triclinic Al$_4$PAsSb$_2$ (P1), neutral Sb$_{\mathrm{P}}$, simulation box of 32 atoms / HSE06@PBE (remark: doubtful) / computed maximum bandgap in the neighbourhood of the Fermi energy: 1.288 eV
Ni2Cu3 (C2/m) / SevenNet-l3i5 (machine-learned potential) / heat of formation: 0.02 eV per atom
ThGeSe (I4/mmm), Bi substituting for Ge, 1 in 10 / r2SCAN+rVV10 / D(E) averaged from about 0.4 eV below to about 0.4 eV above E$_F$: 0.219 states/eV per atom
orthorhombic ZrGe$_2$O$_6$ (C222) / LDA (remark: doubtful) / direction-averaged hole mass m$_h$ (harmonic mean): 2.857 mₑ
Sr2Ni2SiGe (Pmm2), As substituting for Ge, 1 in 4 / r2SCAN / ΔE$_{sub}$: -1.22 eV
hcp Ir, neutral B$_{\mathrm{i}}$, simulation box of 36 atoms / PBEsol / largest atomic shift in the host crystal: 0.129 Å
orthorhombic AlGa$_2$N$_3$ (Imm2), neutral V$_{\mathrm{N}}$ (next to 1 Al and 3 Ga), simulation box of 30 atoms / PBE0@PBE / computed maximum bandgap in the neighbourhood of the Fermi energy: 2.273 eV / computed HOMO-LUMO gap: 1.454 eV / total magnetization of the cell: 1 Bohr magnetons / maximum spin magnetic moment on a single atom: 0.122 Bohr magnetons; vs observed: AlGa2N3 (alloy, P63mc): band gap 4.09 eV (film, photoluminescence peak)
3R-MoSSe, sheet, 3-layer slab / HSE06 (remark: doubtful) / VBM depth below vacuum: 6.16 eV
orthorhombic InGa$_2$P$_3$ (Cmc2$_1$) / PBEsol / computed direct gap E$_g$,dir: 1.082 eV
trigonal Rb$_2$LiFeF$_6$ (P-3m1) / MACE-MPA-0+D3(BJ) (machine-learned potential) / V/N: 16.4 Å^3/atom; vs observed: Rb2LiFeF6 (R-3m): volume 14.37 Å³/atom (diffraction)
monoclinic Ge$_3$STe$_2$ (Cm) / PBEsol / compression modulus: 46 GPa
hexagonal ZrSiC$_2$ (P6$_3$mc), (11-20)-oriented surface, 5.0 Å slab / PBE / VBM depth below vacuum: 3.74 eV
monoclinic Hf$_2$PS$_2$Cl (Pm), sheet, 4-layer slab / optB86b-vdW (remark: doubtful: the gap is so narrow that the bands may be crossed or inverted) / computed direct gap E$_g$,dir: 0.165 eV
tetragonal LaRuSi (P4/nmm), Al$_{\mathrm{Si}}$, site fraction 1/8 / PBE / D(E) averaged from about 0.4 eV below to about 0.4 eV above E$_F$: 0.725 states/eV per atom
AlCl3 (C2/m), sheet, 2 layers / r2SCAN+D4 / CBM depth below vacuum: 2.12 eV
orthorhombic HfTa$_3$ (Cmmm), (010)-oriented surface, 9.5 Å slab / PBE (remark: doubtful: it includes the strain energy of another functional's geometry) / surface energy γ: 2.01 J/m^2
RuZr, (110) film, about 11 Å thick, with Co for the outermost Ru / PBEsol / D(E) averaged from about 0.2 eV below to about 0.2 eV above E$_F$: 0.564 states/eV per atom
monoclinic Sn$_4$Se$_3$S$_5$ (Cm), sheet, 2-layer slab / PBE+D3 (remark: doubtful) / VBM depth below vacuum: 6.27 eV
PdPtTe2Se2 (P3m1), neutral Pt vacancy, 24-atom cell / PBEsol / average displacement of first-nearest-neighbor atoms away from the defect site: 0.099 Å / largest atomic shift in the host crystal: 0.206 Å
orthorhombic CGeSi$_4$ (Imm2), (010)-oriented surface, 7.2 Å slab / PBE (remark: doubtful: it includes the strain energy of another functional's geometry) / surface energy γ: 1.03 J/m^2
monoclinic YScN$_2$ (C2/m), (010)-oriented surface, 8.3 Å slab / PW91 / computed band-gap energy: 0.28 eV
TiZrO4 (P4/nbm) / MACE-MPA-0 (machine-learned potential) / heat of formation: -3.31 eV per atom; vs observed: TiZrO4 (alloy, Pbcn): formation enthalpy -2024 kJ/mol (298.15 K, oxide-melt solution calorimetry)
trigonal WSSe (P-3m1), sheet, 3-layer slab / PBE+D3(BJ) (remark: doubtful) / CBM depth below vacuum: 4.30 eV
rhombohedral Zr$_2$CN (R-3m), (11-20)-oriented surface, 6.5 Å slab / MACE-MPA-0 (machine-learned potential) / surface energy γ: 2.76 J/m^2